First-principles data

Q: What does r2SCAN+rVV10 give for fluorite-type LuH₂ (Fm3̄m)?
A: The calculated electronic band gap is 0.0 eV.
Measurements on it find a band gap of 0 eV (cubic fluorite, metallic, no gap).

Q: What does r2SCAN meta-GGA give for Al₂Mg (P6̄2m)?
A: The calculated electronic band gap is 0.0 eV.

Task: estimate the r2SCAN+rVV10 result for Os₂ScSi₂ (I4/mmm).
Answer: calculated electronic band gap 0.0 eV

Q: What does r2SCAN+rVV10 give for BiMnCs (P4/nmm)?
A: The calculated electronic band gap is 1.0 eV.

Q: What does r2SCAN meta-GGA give for alpha-ZnP₂O₆ (C2/c)?
A: The calculated electronic band gap is 5.7 eV.

Q: What does HSE06 hybrid DFT give for Na2CdCl4 (Pbam)?
A: The calculated electronic band gap is 5.2 eV.

Task: estimate the HSE06 hybrid DFT result for TaWO5I (Cm).
Answer: calculated electronic band gap 0.9 eV

Task: estimate the r2SCAN meta-GGA result for BaPd12B4 (Im-3).
Answer: calculated electronic band gap 0.0 eV

Q: What does r2SCAN+rVV10 give for Tl₂Ge₂Te₃ (R3̄m)?
A: The calculated electronic band gap is 0.0 eV.

Q: What does HSE06 hybrid DFT give for monoclinic wolframite NbScO₄?
A: The calculated electronic band gap is 5.1 eV.
When it is measured, the optical gap is 4.8 eV (from a fit with excitons, not a Tauc plot, at room temperature, by diffuse reflectance, on a powder).

Q: What does r2SCAN meta-GGA give for InRh₃H (Pm3̄m)?
A: The calculated electronic band gap is 0.0 eV.

Task: estimate the r2SCAN meta-GGA result for TaP (P6̄m2).
Answer: calculated electronic band gap 0.0 eV
When TaP (I41md) is measured, the band gap is 0 eV (metallic, no gap).

Q: What does HSE06 hybrid DFT give for CuAc₂CsS₄ (Cmcm)?
A: The calculated electronic band gap is 2.2 eV.

Q: What does HSE06 hybrid DFT give for W₂ZnO₅Cl₄ (I4̄m2)?
A: The calculated electronic band gap is 1.4 eV.

Q: What does r2SCAN+rVV10 give for PbSr₂Se₃ (Immm)?
A: The calculated electronic band gap is 2.3 eV.

Task: estimate the HSE06 hybrid DFT result for hexagonal BaZrSe3 (P63/mmc).
Answer: calculated electronic band gap 0.0 eV

Q: What does r2SCAN+rVV10 give for Sn₄KP₃ (R3̄m)?
A: The calculated electronic band gap is 0.0 eV.

Task: estimate the DD-r2SCANH with spin-orbit coupling result for double perovskite WMgSr₂O₆ (I4/m).
Answer: calculated electronic band gap 5.5 eV
As measured, WMgSr2O6 (I4/m) has an optical gap of 3.6 eV (onset of absorption, approximate).

Q: What does r2SCAN meta-GGA give for Cs4Au7Sn2 (R-3m)?
A: The calculated electronic band gap is 0.0 eV.

Q: What does evGW0 give for CsICl₂ (R3̄m)?
A: The calculated electronic band gap is 5.0 eV.

Task: estimate the r2SCAN meta-GGA result for AlBeCo (I4mm).
Answer: calculated electronic band gap 0.0 eV

Task: estimate the r2SCAN meta-GGA result for IrLiCs₂I₆ (Fm3̄m).
Answer: calculated electronic band gap 1.1 eV

Task: estimate the optB86b-vdW result for Ge₅Te₄Br₂ (Cm).
Answer: calculated electronic band gap 0.6 eV

Q: What does HSE06 hybrid DFT give for Sb₂SeS₂ (P3m1)?
A: The calculated electronic band gap is 0.9 eV.
Experimentally, Sb2SeS2 (alloy, Pnma) has a band gap of 1.42 eV (film, optical transmission).

Task: estimate the HSE06 hybrid DFT result for TiYO₃Cl (C2/m).
Answer: calculated electronic band gap 4.8 eV

Task: estimate the HSE06 hybrid DFT result for Ca4F7 (Immm).
Answer: calculated electronic band gap 1.6 eV

Q: What does HSE06 hybrid DFT give for Pt₃K₂O₄ (R3̄m)?
A: The calculated electronic band gap is 2.8 eV.

Q: What does r2SCAN meta-GGA give for PtAg3 (Pm-3m)?
A: The calculated electronic band gap is 0.0 eV.

Q: What does HSE06 hybrid DFT give for AlYH₆ (R3̄m)?
A: The calculated electronic band gap is 3.1 eV.

Q: What does r2SCAN meta-GGA give for GaAgGeSe₄ (I4̄)?
A: The calculated electronic band gap is 1.6 eV.
As measured, GaAgGeSe4 (tetragonal) has a band gap of 2.27 eV.

Q: What does HSE06 hybrid DFT give for CeGaSbO6 (P312)?
A: The calculated electronic band gap is 3.4 eV.

Q: What does G0W0 with spin-orbit coupling give for PbIrKH₆ (F4̄3m)?
A: The calculated electronic band gap is 3.2 eV.